Calculations on CoGe$_2$ [P4$_2$/mnm] with r²SCAN yield a near-Fermi-level density of states (DOS, window half-width ≈ 0.2 eV) of 0.438 states/eV per atom.

Calculations on Fe$_4$CoPd$_2$Ni [I4/mmm] (under biaxial strain of +2.4% in the (001) plane, other dimensions fixed) with GGA-PBEsol yield a near-Fermi-level density of states (DOS, window half-width ≈ 0.2 eV) of 0.828 states/eV per atom, a spin polarisation near the Fermi level of -63.95 %, a highest spin moment of any atom of 2.787 μ_B, an E$_{MCA}$ (positive: easy axis, negative: easy plane) of 0.000 meV/atom, a MCA energy density (+ easy axis, − easy plane) of 0.000 MJ/m³ and an atomic orbital magnetic moment (most magnetic element) of 0.062 μ_B.

With SCAN+rVV10, we obtain for AuCuFe$_2$O$_4$ [P$\bar{6}$m2] (+2.4% isotropic strain within the (0001) plane) a near-Fermi-level density of states (DOS, window half-width ≈ 0.2 eV) of 0.391 states/eV per atom, a spin polarisation near the Fermi level of -70.85 %, a highest spin moment of any atom of 4.113 μ_B, a strain energy of 7.886 meV/atom and an average of the two in-plane principal stresses (tension taken as positive) of 5.060 GPa.

Calculations on Co5SnAs2 [Immm] with HSE yield a near-Fermi-level density of states (DOS, window half-width ≈ 0.2 eV) of 0.276 states/eV per atom, a spin polarisation near the Fermi level of -5.44 % and a highest spin moment of any atom of 2.065 μ_B.

With HSE, we obtain for Mo$_3$CAs [Cmcm] (+0.5% isotropic strain within the (001) plane) a near-Fermi-level density of states (DOS, window half-width ≈ 0.2 eV) of 0.557 states/eV per atom, a strain energy of 0.894 meV/atom and an average of the two in-plane principal stresses (tension taken as positive) of 2.046 GPa.

Calculations on CrFe$_3$ [Pmmn] with LDA yield a near-Fermi-level density of states (DOS, window half-width ≈ 0.2 eV) of 1.328 states/eV per atom.

Calculations on WIr2Co [Amm2] with WC yield a near-Fermi-level density of states (DOS, window half-width ≈ 0.2 eV) of 0.683 states/eV per atom, a spin polarisation near the Fermi level of 5.50 % and a highest spin moment of any atom of 0.644 μ_B.

Calculations on Na$_3$GaTe$_4$ [I$\bar{4}$2m] with MS1 yield a near-Fermi-level density of states (DOS, window half-width ≈ 0.2 eV) of 0.993 states/eV per atom.

Calculations on Fe$_2$Co$_4$Si$_3$Ge [Pmm2] with r²SCAN yield a near-Fermi-level density of states (DOS, window half-width ≈ 0.2 eV) of 0.592 states/eV per atom, a spin polarisation near the Fermi level of -25.46 % and a highest spin moment of any atom of 2.563 μ_B.

Calculations on Sr$_3$PtIn$_3$Sn$_2$ [P$\bar{6}$2m] (+1% strain applied along the [0001] axis) with HSE yield a near-Fermi-level density of states (DOS, window half-width ≈ 0.2 eV) of 0.320 states/eV per atom.

Calculations on FeCo$_4$Cu$_3$ [Pmmm] with PBEsol+SOC yield a near-Fermi-level density of states (DOS, window half-width ≈ 0.2 eV) of 0.984 states/eV per atom, a highest spin moment of any atom of 2.579 μ_B and a maximum on-site orbital magnetic moment (absolute value) of 0.094 μ_B.

Calculations on RuRhAl$_4$ [Cmmm] with mBEEF yield a near-Fermi-level density of states (DOS, window half-width ≈ 0.2 eV) of 0.516 states/eV per atom.

Calculations on ZrIrCuIn [F$\bar{4}$3m] with vdW-DF-C09 yield a near-Fermi-level density of states (DOS, window half-width ≈ 0.2 eV) of 0.695 states/eV per atom, a mean carrier speed at the Fermi energy of 3.735 10⁵ m/s, a G$_{VRH}$ of 45.21 GPa, a Hill-averaged Young's modulus of 124.8 GPa, a C$_{11}$ of 199.3 GPa and a C$_{12}$ of 160.3 GPa.

Calculations on Ca$_3$YPt$_4$ [I4/mmm] (-1.5% strain applied along the [001] axis) with r²SCAN yield a near-Fermi-level density of states (DOS, window half-width ≈ 0.2 eV) of 0.299 states/eV per atom, a strain energy of 1.269 meV/atom and a uniaxial tensile stress (negative in compression) of -1.279 GPa.

Calculations on PbCdTe$_2$ [Amm2] with MS-PBEl yield a near-Fermi-level density of states (DOS, window half-width ≈ 0.2 eV) of 0.160 states/eV per atom.

In the lab, unstrained PuSb (Fm-3m) shows an ordered moment of 0.75 μB (single crystal, for Pu, neutron diffraction). Calculations on PuSb [Fm-3m] (+2.25% biaxial strain in the (001) plane) with PBEsol+SOC yield a near-Fermi-level density of states (DOS, window half-width ≈ 0.2 eV) of 3.540 states/eV per atom, a highest spin moment of any atom of 4.656 μ_B and a maximum on-site orbital magnetic moment (absolute value) of 3.035 μ_B.

Calculations on V$_4$Mo$_3$Ru$_2$ [P$\bar{3}$m1] (at a pressure of 2 GPa) with GGA-PBEsol yield a near-Fermi-level density of states (DOS, window half-width ≈ 0.2 eV) of 0.700 states/eV per atom.

With GGA-PBEsol, we obtain for PdGaF$_6$ [P$\bar{1}$] a near-Fermi-level density of states (DOS, window half-width ≈ 0.2 eV) of 0.599 states/eV per atom.

Calculations on In$_6$Ga$_2$N [Fm$\bar{3}$m] with revTPSS (remark: doubtful) yield a near-Fermi-level density of states (DOS, window half-width ≈ 0.2 eV) of 0.298 states/eV per atom.

With GGA-PBEsol, we obtain for PtAuIn$_3$ [P2/m] a near-Fermi-level density of states (DOS, window half-width ≈ 0.2 eV) of 0.307 states/eV per atom.

Calculations on Ni$_5$Cu$_3$ [Cmmm] with r²SCAN yield a near-Fermi-level density of states (DOS, window half-width ≈ 0.2 eV) of 0.869 states/eV per atom, a spin polarisation near the Fermi level of -64.06 %, a G$_{VRH}$ of 78.06 GPa, a Hill-averaged Young's modulus of 206.8 GPa, a highest spin moment of any atom of 0.701 μ_B and a Poisson's ratio (Hill) of 0.325.

With TM, we obtain for HfTiRuFe [P4mm] a near-Fermi-level density of states (DOS, window half-width ≈ 0.2 eV) of 0.278 states/eV per atom.

With GFN1-xTB (tight binding), we obtain for PtNb$_2$S$_6$ [C2/m] (-1.2% isotropic strain within the (001) plane) a near-Fermi-level density of states (DOS, window half-width ≈ 0.2 eV) of 0.254 states/eV per atom.

With PBEsol+SOC, we obtain for UCuSn [P6$_3$/mmc] (under biaxial strain of +3% in the (0001) plane, other dimensions fixed) a near-Fermi-level density of states (DOS, window half-width ≈ 0.2 eV) of 1.584 states/eV per atom, a highest spin moment of any atom of 2.251 μ_B and a maximum on-site orbital magnetic moment (absolute value) of 1.230 μ_B.